formula; space group; case; method; remark; result; experiment
(10-10)-oriented TiNbSi surface; P-62m, No. 189; film 11.7 angstroms in thickness; mBEEF; doubtful: it includes the strain energy of another functional's geometry; E_surf 2.48 J m-2; -
MnAl; Pm-3m; Zr substituting for Mn, 1 in 16; PBEsol; doubtful; total spin moment per cell 25.75 Bohr magnetons; -
(11-20)-oriented MnHgSe2 surface; R-3m, No. 166; film 5.0 angstroms in thickness; r2SCAN; -; magnetic moment per atom 0.75 Bohr magnetons per atom; -
InSbSTe2; Pm, No. 6; two-dimensional crystal, 1 monolayer; HSE06+D3; -; cleaving energy 0.21 J m-2; -
Hf2CoNi6; C2/m, No. 12; -; optPBE-vdW; -; magnetic moment per atom 0.06 Bohr magnetons per atom; -
ordered CuIn0.5Al0.5S1.5Te0.5; P1, No. 1; -; PBEsol; -; volume 21.4 Å³/atom; -
(100)-oriented Zr3Ga7 surface; C2/m, No. 12; film 15.0 angstroms in thickness; v2-sregTM; -; electronic DOS in a window of about ±0.2 eV centered on the Fermi energy 0.406 states/eV per atom; -
(100)-oriented Pd3InSn surface; C2/m, No. 12; film 19.4 angstroms in thickness; HSE06; -; electronic DOS in a window of about ±0.2 eV centered on the Fermi energy 0.266 states/eV per atom; -
Sc3Pd2AlGa3; P-6, No. 174; -; SevenNet-0 (machine-learned potential); -; volume 17.9 Å³/atom; -
Ni13Au3; Amm2, No. 38; Li dopant on an Au site (next to 2 Au and 10 Ni), 1 out of 6; r2SCAN; doubtful: the average over energy may be far from the value at the Fermi level itself, and can even change the other way; spin polarization ratio near the Fermi energy -72.37 %; -
GaAl2N3; C2/m, No. 12; neutral Ga-on-Al antisite defect (site 1 of 2), 48 atoms per supercell; HSE06; -; "computed largest gap near EF 4.047 eV; computed E_gap (HOMO-LUMO) 4.047 eV"; GaAl2N3 (alloy, P63mc): band gap = 4.87 eV (film, optical transmittance and reflectance)
(101)-oriented V8Pt surface; I4/mmm, No. 139; film 11.4 angstroms in thickness; optB88-vdW; -; electronic DOS in a window of about ±0.2 eV centered on the Fermi energy 1.116 states/eV per atom; -